First-principles data

Q: What does MS-B86bl give for CrCu3As2 [P-4m2, #115]?
A: The net magnetic moment is 0.36 μB per atom.

Task: estimate the DFT-PBEsol result for SrLa2SnO6 [R-3, #148] (-3% [11-20] uniaxial strain) (remark: without LO-TO splitting).
Answer: highest zone-center phonon frequency 617 cm⁻¹

Task: estimate the DFT (LDA) result for ZrVB4 [Immm, #71].
Answer: calculated band gap 0.00 eV

Q: What does DFT-PBEsol give for LiYSeTe [P3m1]?
A: The hole mass (harmonic mean over directions) is 0.343 m_e, the shear modulus (Hill average) is 11.01 GPa, the Young's modulus (Hill average) is 30.02 GPa, the elastic constant C11 is 72.10 GPa and the elastic constant C12 is 25.01 GPa.

Q: What does SevenNet-0 (machine-learned potential) give for K2TlCl3 [Immm, #71] ((100) plane strained biaxially by +1.5%)?
A: The volume is 33.5 Å³ per atom.

Q: What does hybrid DFT (HSE06) give for Hf4ZnCu [P4/mmm]?
A: The calculated band gap is 0.00 eV.

Task: estimate the r²SCAN+D4 result for Sr4CdS5 [I4/mmm, #139].
Answer: mean electron effective mass 0.37 electron masses

Q: What does DFT (LDA) give for VOCl [Pmmn]?
A: The density of states within about 0.4 eV of the Fermi level is 0.809 states/eV per atom, the spin polarisation near the Fermi level is 99.94 % and the largest spin moment on one atom is 2.102 μB.
As measured, it has an ordered moment of 1.48 μB (orthorhombic, for V, 4 K).

Task: estimate the PET-MAD-S 1.6 (machine-learned potential) result for SrCaPtAu [F-43m, #216].
Answer: bulk modulus 56 GPa

Task: estimate the hybrid DFT (HSE06) result for Sr4ZnCdBi4 [Cm, #8] ((001) plane strained biaxially by +2.4%).
Answer: calculated smallest direct gap 0.368 eV

Task: estimate the DFT (LDA) result for Ti6CuTe2 [P-62m] (remark: doubtful: the average over energy may be far from the value at the Fermi level itself, and can even change the other way).
Answer: density of states within about 0.2 eV of the Fermi level 0.745 states/eV per atom

Task: estimate the PET-MAD-S 1.6 (machine-learned potential) result for hcp Ru [P63/mmc, #194] (+2% [1-100] uniaxial strain, lateral dimensions fixed).
Answer: energy relative to the unstrained cell 7.441 meV/atom and uniaxial stress, positive in tension 8.740 GPa

Q: What does PET-OMat-S (machine-learned potential) give for AgZnInSe3 [Cm, #8] (remark: without LO-TO splitting)?
A: The highest zone-center phonon frequency is 214 cm⁻¹.

Q: What does PET-OMat-S (machine-learned potential) give for Al2CoRh3Ni2 [Fmmm, #69]?
A: The volume is 12.7 Å³ per atom.

Task: estimate the DFT (LDA) result for CaBi [P63/mmc] (+1.6% biaxial strain in the (0001) plane).
Answer: volume 33.3 Å³ per atom

Q: What does QSGW give for AgGaSe2 [P-4m2, #115]?
A: The calculated smallest direct gap is 1.505 eV.
Measurements on AgGaSe2 (chalcopyrite, I-42d) find a band gap of 1.8 eV (298 K).

Task: estimate the PET-OMAD-S (machine-learned potential) result for Ag2ZnCl4 [I-4, #82].
Answer: volume 24.9 Å³ per atom

Task: estimate the PET-OMat-S (machine-learned potential) result for CrMn2Ga [Fm-3m, #225] ((001) plane strained biaxially by +2.4%) (remark: without LO-TO splitting).
Answer: highest zone-center phonon frequency 259 cm⁻¹

Task: estimate the PET-MAD-S 1.6 (machine-learned potential) result for MgHg4Te5 [R3m, #160].
Answer: shear modulus (Hill average) 9.51 GPa, Young's modulus (Hill average) 26.32 GPa, elastic constant C11 55.21 GPa, elastic constant C12 31.03 GPa, elastic constant C13 26.45 GPa and elastic constant C33 60.56 GPa

Task: estimate the optPBE-vdW result for LaScO3 [R-3, #148].
Answer: volume 14.7 Å³ per atom
Measurements on LaScO3 (Pnma) find a volume of 13.31 Å³/atom (diffraction).

Q: What does DFT (r2SCAN) give for B-Ta2O5 (6 GPa) (remark: without LO-TO splitting)?
A: The highest zone-center phonon frequency is 972 cm⁻¹.

Q: What does SOGGA give for InGa2Al3As4BiSb [Cm, #8]?
A: The formation energy is -0.12 eV per atom.

Q: What does hybrid DFT (HSE06) give for SrSnN2 [I-42d] (on the lattice of CaSnN2)?
A: The mean distance to the nearest neighbour is 2.131 Å and the mean distance from the Sr site to its 4 nearest neighbours is 2.459 Å.

Q: What does DFT (LDA) give for Ta2VCN2 [Ama2, #40]?
A: The calculated band gap is 0.00 eV.